Calculated properties

1. InGdPtGe2 (I-4m2): PBEsol (remark: without LO-TO splitting) top optical phonon 241 cm-1
2. Mg2Zn2SnGeO8 (C2/m): AM05 calculated band gap 2.30 eV
3. Ba2CrSbO6 (Fm-3m), -0.75% biaxial strain in the (111) plane: r2SCAN net moment 0.30 μB/atom
4. CsAlH2 (Cmcm): LAK mean electron mass 0.32 m_e
5. CaZnLaAg (P4mm): PBEsol (remark: without LO-TO splitting) top optical phonon 167 cm-1
6. PtPdNi2Si2 (P4mm), under uniaxial strain of +1.6% in the [001] direction: MACE-MPA-0 (machine-learned potential) energy relative to the unstrained cell 2.069 meV/atom, uniaxial stress, positive in tension 3.207 GPa
7. La2PdIrMg4 (Amm2), on the lattice of La2PdIrIn4: r2SCAN (remark: without LO-TO splitting) top optical phonon 279 cm-1
8. TiS3 (P2_1/m): HSE06+D3(BJ) volume 17.4 Å³/atom; vs measured: volume = 18.12 Å³/atom (293 K, diffraction)
9. La3LuCu4O4 (I4mm): SevenNet-l3i5 (machine-learned potential) lowest optical phonon at the zone centre (negative if imaginary) -72.18 cm⁻¹
10. HgZn4SSe4 (R3m), +0.5% biaxial strain in the (10-10) plane: Stillinger-Weber (force field) (remark: without LO-TO splitting) top optical phonon 430 cm-1
11. Sr3AlO4F (I4/mcm): DD-r2SCANH calculated band gap 7.68 eV
12. In2GaAlSe4 (C2), +1.5% biaxial strain in the (001) plane: r2SCAN lattice constant a 10.05 Å, lattice constant b 8.793 Å, lattice constant c 7.200 Å, density 4.677 g/cm³, mean distance to the nearest neighbour 2.601 Å, shortest distance from Ga to its first shell of neighbours 2.427 Å
13. TaPt2S3Te3 (Cm): HISS calculated band gap 0.00 eV
14. In2AlAs3 (Cm): r2SCAN density of states within about 0.2 eV of the Fermi level 0.360 states/eV per atom
15. In2GaAlAs4 (P-4m2), on the lattice of In2GaAlSb4: r2SCAN0 calculated band gap 0.66 eV
16. TiNbIr6 (P4/mmm): OFR2 density of states within about 0.2 eV of the Fermi level 0.507 states/eV per atom
17. BaSiF6 (Fm-3m), +3% biaxial strain parallel to (001): HISS calculated smallest direct gap 9.828 eV
18. TaAlRu3 (Cmcm): r2SCAN (remark: without LO-TO splitting) top optical phonon 337 cm-1
19. Pt2Si3 (P6_3/mmc): HSEsol volume 15.5 Å³/atom
20. HfCoZn (Cmcm), +0.75% uniaxial strain along [100]: HSE06 volume 15.0 Å³/atom
21. Zn6SeSTe4 (I222): PET-OMAD-S (machine-learned potential) lowest optical phonon at the zone centre (negative if imaginary) 50.39 cm⁻¹
22. MgCdZn3Te5 (R3m): DSH calculated smallest direct gap 2.315 eV
23. Rb2Na2TiSe4 (C222): r2SCAN volume 34.6 Å³/atom
24. InSi3C3N (Pm): SCAN+rVV10 energy of formation -0.27 eV/atom
25. CdHgS2 (P-4m2), (2+2) SL: HISS calculated band gap 1.59 eV
26. Ag2TlGaSSe3 (P1): r2SCAN volume 26.1 Å³/atom
27. MgSO4 (Pmn2_1): r2SCANh (remark: doubtful: it includes the strain energy of another functional's geometry) energy relative to the Cmcm structure 29.81 meV/atom
28. Zr2InAs (Cm): r2SCAN lattice constant a 6.333 Å, lattice constant b 3.659 Å, lattice constant c 8.047 Å, density 6.869 g/cm³, mean distance to the nearest neighbour 2.754 Å, mean distance from As to its 6 nearest neighbours 2.637 Å
29. AgCoSe2 (I-42d): HSE06 (remark: doubtful) volume 24.2 Å³/atom
30. BaCa2ZnO4 (Cmmm): r2SCAN+D4 hole mass (harmonic mean over directions) 0.867 m_e
31. Ge2Sn2S3Se (Cm): PBEsol bulk modulus 48 GPa
32. NiSi2 (Pnnm), at the lattice parameters of PtSi2: PBEsol (remark: without LO-TO splitting) top optical phonon 336 cm-1